Calculated properties

mTASK gives AgK3Cl4 in Cmmm an average electron effective mass of 0.94 m₀.

DFT (LDA) predicts that Al2GaP2Sb in Imm2 has an average electron effective mass of 0.17 m₀.

LAK predicts that Li4NI in R-3m has an average electron effective mass of 0.42 m₀.

r²SCAN+SOC gives ZnAl2HfN4 in I-42m an average electron effective mass of 0.49 m₀.

LAK predicts that PbSnMg2PAs3 in P1 has an average electron effective mass of 0.09 m₀.

DFT-PBEsol gives BiLaO2Cl2 in P4mm an average electron effective mass of 0.30 m₀.

MS1 predicts that ordered Cs0.75K0.25H in Pm-3m has an average electron effective mass of 0.55 m₀.

Measurements on Ga2CdS4 (I-4) find an electron mass of 0.19 m_e (single crystal, in the basal plane, 10 K, analysis of measured exciton spectra). DFT-r2SCAN gives Ga2CdS4 in P-42m an average electron effective mass of 0.23 m₀.

DFT (LDA) predicts that AgLaOSe in P4/nmm has an average electron effective mass of 0.22 m₀.

HISS gives BiIn2AgI6 in R3 an average electron effective mass of 0.40 m₀.

GLLB-SC gives SrBaSi in F-43m an average electron effective mass of 1.11 m₀.

DFT (LDA) gives Tl2SCl4IBr in I4mm an average electron effective mass of 0.33 m₀.

DFT-PBEsol gives AuKRbAs in Ama2 an average electron effective mass of 0.32 m₀.

AK13 gives MgGeTeO6 in P312 an average electron effective mass of 0.56 m₀.

PBEsol+D3 predicts that AlZnAsO in Pca2_1 has an average electron effective mass of 0.11 m₀.

DFT-r2SCAN gives ordered MgSbS2Br0.5Cl0.5 in Cm (remark: doubtful) an average electron effective mass of 0.44 m₀.

DFT-r2SCAN predicts that Ca2MgSbBi in Cmc2_1 has an average electron effective mass of 0.31 m₀.

r²SCAN+D3(BJ) gives Li3PO4 in I-42m an average electron effective mass of 0.61 m₀.

r²SCAN+D3(BJ) gives CsLiZnTe2 in I-4m2 an average electron effective mass of 0.22 m₀.

DFT-PBEsol predicts that Al2CaTe4 in I422 has an average electron effective mass of 0.27 m₀.

HSE06+D3(BJ) gives Pt2HfS6 in C2/m an average electron effective mass of 0.73 m₀.

WC predicts that HgBaNaSb in F-43m has an average electron effective mass of 0.19 m₀.

DFT (LDA) predicts that K2HgTe in Fm-3m has an average electron effective mass of 0.31 m₀.

DFT (LDA) predicts that Al6As5N in P31m has an average electron effective mass of 0.14 m₀.